Calculated properties

[r2SCAN] ordered MgS0.5Se0.5 in R-3m, rhombohedral: theoretical Eg = 2.63 eV
[HSE06] K2Li4BiSb in Pmm2, orthorhombic, under uniaxial strain of -2.25% in the [001] direction, other dimensions fixed: average distance from each atom to its closest neighbor = 2.954 Å, shortest bond length from K to its first coordination sphere = 3.444 Å, longest center-to-vertex distance in the K coordination polyhedron = 3.823 Å
[GW (G0W0@r2SCAN)] TlInSeCl6 in I-4, tetragonal, uniaxially strained by -2.4% along [001]: theoretical minimum direct energy gap = 4.112 eV
[r2SCAN] InAl4NAs4 in R3m, rhombohedral: wavenumber of the lowest-lying optical phonon at the Brillouin zone centre (negative if imaginary) = 46.76 1/cm
[PBEsol] YTiNO2 in I212121, orthorhombic: theoretical Eg = 1.37 eV
[PET-MAD-S 1.6 (machine-learned potential)] beta-Ga2O3 in C2/m, +2% uniaxial strain along [010], other dimensions held: strain energy per atom = 4.204 meV/atom, uniaxial stress σ (positive in tension) = 6.353 GPa
[r2SCAN+rVV10] AgCuAl2Se4 in I-42m: volume = 22.7 Å³/atom
[HSE06] Zr4GaC2P in P-6m2, hexagonal: volume = 16.3 Å³/atom
[PBEsol+D3(BJ)] chalcopyrite silver aluminum selenide in I-42d, tetragonal: volume = 23.4 Å³/atom [measured: volume = 23.83 Å³/atom (diffraction)]
[vdW-DF3-opt2] CsIrTe2 in P63/mmc, hexagonal: theoretical minimum direct energy gap = 0.866 eV
[r2SCAN] germanium diselenide in I-42d, tetragonal, under biaxial strain of +3% in the (110) plane: lattice strain perpendicular to the (110) planes = -2.735 %
[HSE06] B19 nitinol: average DOS within approximately ±0.2 eV of the Fermi level = 0.403 states/eV per atom, ⟨vF⟩ = 4.490 10⁵ m/s